DFT results

[HISS+SOC] ScVO4 (space group Cmcm), Nb substituting for V, 1 in 6: calculated widest gap near the Fermi level = 5.656 eV, calculated gap between filled and empty levels = 5.656 eV; vs experiment: undoped ScVO4 (I41/amd): optical gap 3.49 eV (77 K, lowest band of the luminescence excitation spectrum)
[DFT-LDA] (10-10) hexagonal AlNi5 surface (space group P-62m), 3.7 Å thin film (remark: doubtful: it includes the strain energy of another functional's geometry): surface energy = 3.36 J/m2
[r2SCAN+rVV10] LaCrCl3F3 (space group Fmm2): volume = 24.7 Å³/atom
[DFT (PBEsol)] tetragonal Nb3B2 (space group P4/mbm): density of states within about 0.2 eV of the Fermi level = 0.262 states/eV per atom
[SOGGA] TiFeCoSn (space group F-43m), (110) surface, 6.3 Å film (remark: doubtful: it includes the strain energy of another functional's geometry): surface energy = 2.30 J/m2
[DFT (PBEsol)] Ag4GaSn (space group C2/m), neutral Sn interstitial, 24-atom cell: density of states within about 0.4 eV of the Fermi level = 0.281 states/eV per atom
[HSE06 hybrid DFT] (010) monoclinic La6GeTe5 surface (space group C2/m), 20.2 Å thin film (remark: doubtful: it includes the strain energy of another functional's geometry): surface energy = 0.64 J/m2
[HSE06 hybrid DFT] monoclinic Pb7MgSe7S (space group Cm) (remark: doubtful: it includes the strain energy of another functional's geometry): energy of mixing from MgPb7Se8 and MgPb7S8 in the C2/m structure = 2.725 meV/atom
[r2SCAN meta-GGA] (100) tetragonal CuRuCaSi2 surface (space group I-4m2), 11.9 Å thin film: work function = 3.99 eV
[HISS] Ta2V2GeSi (space group P4mm), Sb substituting for Ge, 1 in 4: density of states within about 0.4 eV of the Fermi level = 0.403 states/eV per atom
[HSE06 hybrid DFT] triclinic Ag3Br2Cl2 (space group P-1): density of states within about 0.2 eV of the Fermi level = 0.228 states/eV per atom
[DFT (PBEsol)] rhombohedral SnRh3Sr2 (space group R-3m), Ca atom occupying a Sr lattice site, 1-in-8 replacement: substitution energy = -0.29 eV
[SCAN+rVV10] monoclinic BaLiBO3 (space group P2_1/c), Zn atom occupying a B lattice site, 1-in-8 replacement: net spin moment of the cell = 1 μB, largest spin moment on one atom = 0.341 μB
[PET-MAD-S 1.6 (machine-learned potential)] hexagonal W4Ta3N7 (space group P-6m2): energy of formation = -0.64 eV/atom
[r2SCAN+rVV10] hexagonal PdLa2As2 (space group P6_3/mmc), Ni atom occupying a Pd lattice site, 1-in-6 replacement: density of states within about 0.4 eV of the Fermi level = 0.229 states/eV per atom
[HSE06 hybrid DFT] trigonal Zn4Sc3Si2 (space group P31m), Ga atom occupying a Si lattice site, 1-in-6 replacement: substitution energy = 0.03 eV
[DFT (PBEsol)] tetragonal In3S4 (space group I4_1/amd), Zr atom occupying an In lattice site (6-fold site), 1-in-12 replacement: substitution energy = -2.27 eV
[SOGGA] antimony trisulfide, free-standing 2D crystal: calculated widest gap near the Fermi level = 0.936 eV, calculated gap between filled and empty levels = 0.936 eV
[HSE06@PBE] Ga4AlAs5 (space group Cm), (010) surface, 4.0 Å film: ionization energy = 5.72 eV
[r2SCAN meta-GGA] rhombohedral ZnCo2Y (space group R3m) (remark: doubtful: it includes the strain energy of another functional's geometry): energy of formation = -0.18 eV/atom
[DFT-LDA] La5SnGe2 (space group Fmmm), neutral Sn vacancy, 32-atom cell, from the pure elements (remark: doubtful: it includes the strain energy of another functional's geometry): defect formation energy = 3.32 eV
[HSE12s] tetragonal Pt3IrSr2Ge4 (space group P-4m2), neutral native Sr interstitial, periodic cell with 30 atoms: density of states within about 0.4 eV of the Fermi level = 0.297 states/eV per atom
[rVV10] Nb3WS8 (space group Cm), Sc substituting for Nb (site 2 of 3), 1 in 9: lattice constant a = 5.804 Å, lattice constant b = 3.351 Å, lattice constant c = 24.47 Å, mean distance from the doped site to its 6 nearest neighbours = 2.572 Å, change in volume per atom = 0.981 %
[r2SCAN meta-GGA] tetragonal Sc4CSe2S (space group I-4m2) (remark: doubtful: the cell and its end members may not have kept one structure): energy of mixing from Sc4CS3 and Sc4CSe3 in the I4/mmm structure = 7.550 meV/atom